First-principles data

## CsAs4O6F (P6/mmm)
optB86b-vdW results
net spin moment: 0.00 μ_B/atom

## Al2O3: α-Al2O3 with 1 Ga and 1 O added, and 1 Al removed, structure 37a1af
r2SCAN results
ΔE vs. initial structure: -0.19 eV

## K$_{2}$CdF$_{4}$ (Pbam)
r2SCAN results
volume per atom: 17.2 Å3/atom

## 20 µm of 3C-SiC, doped to 7e15 cm⁻³
PBE bands corrected to HSE06 with PBE electron-phonon scattering, in energy-diffusion and device equations results
reverse breakdown voltage: 622 V
critical electric field: 1.23 MV/cm

## 1.4 µm Al$_{2}$Ga$_{2}$As$_{3}$P film with a doping density of 1 × 10^15 cm^-3
band-to-band tunnelling in the simulated diode, from HSE06-matched PBE bands results
remark: an upper limit
base-10 logarithm of the tunnel current density at breakdown: -20 A/cm²

## (0001) GdNi$_{5}$ surface (P6/mmm)
RPBE results
RPBE-calculated hydrogen adsorption energy ΔE_H*: -0.76 eV
RPBE-calculated nitrogen adsorption energy ΔE_N*: -0.47 eV
RPBE adsorption energy difference E$_{ads}$(H) − E$_{ads}$(N): -0.29 eV

## CsRu$_{2}$P$_{2}$ (I4/mmm)
r2SCAN+rVV10 results
crystallographic density D$_{x}$: 5.87 g/cm^3
cohesive energy of the solid: 4.98 eV atom⁻¹
Fermi-level density of states: 0.47 per eV per atom

## (010) LaHfRh$_{2}$ surface (Cmcm)
r2SCAN+rVV10 results
workfunction: 2.65 eV

## hexagonal potassium antimonide
r2SCAN+rVV10 results
crystallographic density D$_{x}$: 2.36 g/cm^3
energy above the convex hull of competing phases: -67 meV/atom
cohesive energy of the solid: 1.94 eV atom⁻¹
experiment: density 2.35 g/cm³ (Na3As type)

## ZrGa$_{2}$ (Cmcm)
r2SCAN results
volume per atom: 18.0 Å3/atom
experiment: ZrGa2 (Cmmm): volume 17.69 Å³/atom (diffraction)

## SrAg$_{2}$Si$_{2}$ (I4/mmm)
PBE results
net spin moment: 0.00 μ_B/atom

## Al recoil in AlAs under −0.3% strain
PBEsol results
volume change due to lattice relaxation around the pair: -6.12 Å³

## CaPtBe (P2$_{1}$/c)
r2SCAN+rVV10 results
enthalpy of formation: -0.68 eV atom⁻¹

## cesium silver bismuth chloride double perovskite (Fm$\bar{3}$m)
vdW-DF3-opt2 results
crystallographic density D$_{x}$: 4.28 g/cm^3
energy above the convex hull of competing phases: -14 meV/atom

## Au on 2-plane Si on GaAs(110)
r2SCAN results
Schottky barrier height for electrons: 1.06 eV

## LiLu2Ru (Fm-3m)
r2SCAN+rVV10 results
crystallographic density D$_{x}$: 9.97 g/cm^3
energy above the convex hull of competing phases: 6 meV/atom
cohesive energy of the solid: 4.69 eV atom⁻¹
Fermi-level density of states: 0.60 per eV per atom